tetragonal K2EuNbO4S (P4/nmm) was studied in the Hubbard-I limit (on PBEsol, with multiplets scaled to measurement), where its valence-band-to-4f charge-transfer energy equals 3.0 eV and its Hubbard-I lanthanide valency equals 3.

YbCO (C2/m) was studied in the Hubbard-I limit (on PBEsol, with multiplets scaled to measurement), where its valence-band-to-4f charge-transfer energy equals 3.9 eV and its Hubbard-I lanthanide valency equals 3.

orthorhombic Yb3O4Br (Cmcm) was studied in the Hubbard-I limit (on PBEsol, with multiplets scaled to measurement), where its valence-band-to-4f charge-transfer energy equals 4.2 eV and its Hubbard-I lanthanide valency equals 3.

Within the Hubbard-I limit (on PBEsol, with multiplets scaled to measurement), monoclinic EuSbO4 (P2/c) is found to have a valence-band-to-4f charge-transfer energy of 3.4 eV and a Hubbard-I lanthanide valency of 3.